First-principles data

compound	space group	functional	atomic volume [Å3/atom]	measured
Nb4O9	P4/m	r2SCAN	16	-
LiRh6In5	C2/m	r2SCAN	16	-
La2SiSb	Cmcm	r2SCAN	31	-
AlTaO4	I41md	r²SCAN+rVV10	10	AlTaO4 (C2/m): volume 11.73 Å³/atom (diffraction)
Ir3Cd2P	P4132	r2SCAN	16	-
V2O5	P4/nmm	r²SCAN+U	13	V2O5 (Pmmn): volume 12.80 Å³/atom (292 K, diffraction)
Cd7Zn2(OH)Se2S6Cl	P21/m	HSE06+D3	22	-
Hf3Co4Sb3	P3m1	r2SCAN	17	-
Ti2TaB4	Imm2	r2SCAN	10	-
GaAl2GeSiAs3	R3m	r2SCAN	23	-
LaAg2AlS4	I222	r2SCAN	22	-
Bi7Ta3O18	P1	r2SCAN	15	volume 14.47 Å³/atom (293 K, diffraction)